Crystal & Space group & System & Theory & Remark & Result & measured \\
\hline
GeSi₅ & P3̄m1 & +2% uniaxial strain along [0001] & PBEsol & - & calculated Eg^dir 1.066 eV & - \\
rock-salt CsCl & - & - & GW (G₀W₀@PBE) & - & calculated Eg^dir 7.681 eV & CsCl (Pm-3m): band gap 8.3 eV \\
PbCd2STe2 & Imm2 & - & mTASK & - & calculated Eg^dir 2.588 eV & - \\
Ga₄Al₃InAs₆P₂ & Cm & - & HSE12 & - & calculated Eg^dir 2.047 eV & - \\
YHBrI & P-3m1 & - & r2SCANh & - & calculated Eg^dir 4.325 eV & - \\
KSbN₂ & Fd3̄m & - & r2SCAN0 & - & calculated Eg^dir 2.464 eV; median optical excitation energy 8.195 eV & - \\
Cs2Na2HgSb2 & R-3m & - & HLE16 & - & calculated Eg^dir 1.744 eV & - \\
CO₂ & C2/c & at 1.5 GPa & LDA & - & calculated Eg^dir 6.540 eV & - \\
TiSnPtS₆ & P3m1 & - & HSE06 & - & calculated Eg^dir 1.249 eV & - \\
C₄H₉PO₄Se & Pc & at 2 GPa & GW (G₀W₀@HSE06) & - & calculated Eg^dir 6.881 eV & - \\
Cu2HgSnS4 & I-42m & -2% biaxial strain in the (001) plane & N12-SX & - & calculated Eg^dir 0.849 eV & unstrained Cu2HgSnS4 (I-42m): band gap 0.9 eV (powder, diffuse reflectance) \\
AlOBr & Pmmn & - & LDA & - & calculated Eg^dir 4.331 eV & - \\
tetragonal SrTiO3 & I4/mcm & -2% biaxial strain in the (001) plane & PBEsol & - & calculated Eg^dir 2.095 eV & unstrained SrTiO3 (perovskite, I4/mcm): band gap 3.26 eV (single crystal, 3 K, optical absorption) \\
CuAg₃Zn₂Si₂S₈ & P1 & -1% uniaxial strain along [010] & r2SCAN & - & calculated Eg^dir 1.703 eV & - \\
Cu₂ZnSiSSe₃ & Cm & - & HSE06 & - & calculated Eg^dir 1.806 eV; median optical excitation energy 6.162 eV & - \\
LiNbO3-type ZnGeO₃ & - & at 1.5 GPa & TPSSh & - & calculated Eg^dir 3.035 eV & - \\
TlGaF6 & R-3 & - & GW (G₀W₀@r2SCAN) & - & calculated Eg^dir 6.139 eV & - \\
Al₇AsSb₆ & I4̄m2 & - & PBEsol & - & calculated Eg^dir 0.878 eV & - \\
Y₂NbVO₈ & I4̄m2 & -0.5% biaxial strain in the (110) plane & PBEsol & - & calculated Eg^dir 3.355 eV & - \\
Hf₂ZrGeO₈ & Cmmm & - & HSE06 & - & calculated Eg^dir 4.166 eV & - \\
CaNb₂S₆ & C2/m & -1% uniaxial strain along [100] & HSE06 & - & calculated Eg^dir 1.883 eV; ΔE vs. the undeformed cell 0.450 meV/atom; longitudinal stress in uniaxial tension (+) or compression (−) -0.492 GPa & - \\
Cs₂NaYbCl₆ & Fm3̄m & -2.4% biaxial strain in the (001) plane & SOGGA11-X & 4f levels left out & calculated Eg^dir 8.521 eV & - \\
Pb2HgSSe2 & Cmc21 & - & SCAN & - & calculated Eg^dir 1.507 eV & - \\
Ga₅P₃As₂ & C2 & +3.38% shear strain between [010] and [001] & M05-2X & - & calculated Eg^dir 4.402 eV & GaP0.6As0.4 (alloy, F-43m): smallest direct gap 2.16 eV (polycrystal, 1e+17 carriers per cm³, 300 K, electroreflectance) \\